Simulation summary

Formula; Space group; Case; Functional; Remark; Result; measured
RuAl2Co; Fm-3m, no. 225; -; MACE-MPA-0 (machine-learned potential); -; volume 12.6 Å^3/atom; -
tungsten disulphide (WS2); Cm, no. 8; -; PBE+D3(BJ); -; maximum zone-centre phonon frequency ω_max of the modelled cell 431.3 cm-1; -
ScGaO3; Cm, no. 8; neutral interstitial copper atom, calculated in a cell of 30 atoms; HSEsol; -; "calculated largest energy gap near the Fermi level 1.396 eV; calculated highest occupied to lowest unoccupied eigenvalue gap 0.951 eV; cell spin magnetic moment 1 μB; largest local magnetic moment (spin contribution) 0.241 μB"; -
calcium nitride bromide (Ca2NBr); R-3m, no. 166; neutral interstitial bromine, biaxial ε_∥ = +2.25%, (0001) plane in the ordered lattice's basis, cell size 28 atoms; GGA-PBEsol; -; maximum atomic displacement in the host lattice 0.503 angstrom; -
Ti4MoN5; C2/m, no. 12; neutral titanium-site vacancy (site 2 of 2), 30 atoms per supercell, pure elements as reference; DFT-LDA; doubtful: it includes the strain energy of another functional's geometry; defect formation energy 3.68 eV; -
ordered Cd0.2Zn0.8S; R3m, no. 160; -; GGA-PBEsol; -; heat of formation -0.76 eV atom⁻¹; -
θ-Al2Cu; I4/mcm, no. 140; cadmium on the aluminum site, 1 out of 16; MACE-MPA-0 (machine-learned potential); -; substitutional energy 0.47 eV; -
PbZnSe2; R3m, no. 160; -; PET-MAD-S 1.6+D3(BJ) (machine-learned potential); -; minimum optical phonon frequency ω_min at the Γ point (imaginary modes negative) 25.10 cm-1; -
Ta2NbVO10; Pm, no. 6; -; RPBE; -; heat of formation -2.63 eV atom⁻¹; -
CuAu7; Fm-3m, no. 225; -; GGA-PBE; -; "density of electronic states g(E) within roughly 0.4 eV on either side of the Fermi level 0.318 states/eV per atom; G_H 25.82 GPa; Young's modulus E in the Hill approximation 72.99 GPa; elastic stiffness constant C11 160.6 GPa; elastic stiffness constant C12 130.6 GPa; elastic stiffness constant C44 37.17 GPa"; -
ferroelectric LiNbO3; R3c; -; DFT-LDA; -; static dielectric constant κ 39.2; static permittivity = 28 (single crystal, 298 K, component along modulating field)
lanthanum yttriate (LaYO3); P21/m, no. 11; (010) surface, 7.6 Å slab; PBE0@PBE; -; calculated band gap 5.06 eV; -
TaNb5C2N4; Cm, no. 8; -; GGA-PBE; -; "density of electronic states g(E) within roughly 0.4 eV on either side of the Fermi level 0.257 states/eV per atom; mixing enthalpy with respect to Amm2 Ta3CN2 and Amm2 Nb3CN2 -3.825 meV per atom"; -
ilmenite-type nickel titanium oxide(0001) slab; -; 13.8 Å slab; GGA-PBE; doubtful: the gap is so narrow that the bands may be crossed or inverted; calculated band gap 0.08 eV; -
GaNbC2(10-10) slab; P63mc, no. 186; 5.9 Å slab; GGA-PBEsol; doubtful: it includes the strain energy of another functional's geometry; γ_surf 1.73 J m-2; -
rock salt lithium chloride(110) slab; -; 16.1 Å slab; DFT-LDA; -; IP 6.77 eV; -
Y2BiO2; I4/mmm, no. 139; -; DFT-LDA; -; density of electronic states g(E) within roughly 0.2 eV on either side of the Fermi level 0.118 states/eV per atom; -
Si2CN4; Aea2; (100) surface, 11.1 Å film; PBE0@PBE; -; calculated E_g^dir 5.904 eV; -
delta-titanium dihydride(110) slab; Fm-3m, no. 225; 7.7 Å slab; GGA-PBEsol; -; "vertical distance between the film's topmost and bottommost nuclei 6.334 angstrom; shortest interatomic distance 1.782 angstrom"; -
NbPSe(100) slab; Immm, no. 71; 6.9 Å slab; GGA-PBE; doubtful: it includes the strain energy of another functional's geometry; γ_surf 1.16 J m-2; -
vanadium(IV) selenide (VSe2); P-3m1, no. 164; -; PBE+D3(BJ); -; "a 3.303 angstrom; c-axis lattice parameter 5.973 angstrom; D_calc 6.148 g/cc; avg. NN distance r_NN 2.473 angstrom; average interlayer distance d 5.973 angstrom"; a = 3.356, c = 6.104 Å (1T trigonal, powder X-ray diffraction)
CdZn4S4Te(11-20) slab; R3m, no. 160; 4.0 Å slab; GGA-PBE; -; electron affinity 3.38 eV; -
Ge3C; P-4m2, no. 115; -; GGA-PBEsol; -; density of electronic states g(E) within roughly 0.4 eV on either side of the Fermi level 0.139 states/eV per atom; -
TiV2H4; I41/a, no. 88; -; LAK; -; density of electronic states g(E) within roughly 0.4 eV on either side of the Fermi level 0.468 states/eV per atom; -
theta-Al2O3; C2/m; (100) surface, 11.5 Å film; PBE+D3; -; electron affinity 2.72 eV; Al2O3 (phase not stated): electron affinity = 1.92 eV
half-Heusler HfPtGe; F-43m; -; HSE06 hybrid DFT; -; calculated band gap 1.56 eV; -
CoCuAl2; Cmme, no. 67; -; EAM (force field); doubtful: it relaxed to a cell whose proportions differ from the given one's by over 8%; "G_H 34.84 GPa; Young's modulus E in the Hill approximation 92.90 GPa"; -
Zn3HgS2Te2; P3m1, no. 156; -; GGA-PBEsol; -; heat of formation -0.43 eV atom⁻¹; -
ordered W0.5Mo0.5N; Pmm2, no. 25; antimony on the tungsten site, dopant: Sb, 12.5%; GGA-PBE; -; density of electronic states g(E) within roughly 0.4 eV on either side of the Fermi level 0.482 states/eV per atom; -
LaYTa2O8; P2, no. 3; -; DFT-LDA; -; directionally averaged hole effective mass (harmonic mean) 2.056 m₀; -
ordered Si0.375Ge0.625; P-43m, no. 215; -; Tersoff (force field); -; "maximum zone-centre phonon frequency ω_max of the modelled cell 438.7 cm-1; ΔE_mix vs. Fd-3m Ge and Fd-3m Si 7.829 meV per atom"; -
Na2AlGaSi4O12; C2, no. 5; -; GGA-PBE; -; mixing enthalpy with respect to C2/c NaAlSi2O6 and C2/c NaGaSi2O6 0.327 meV per atom; -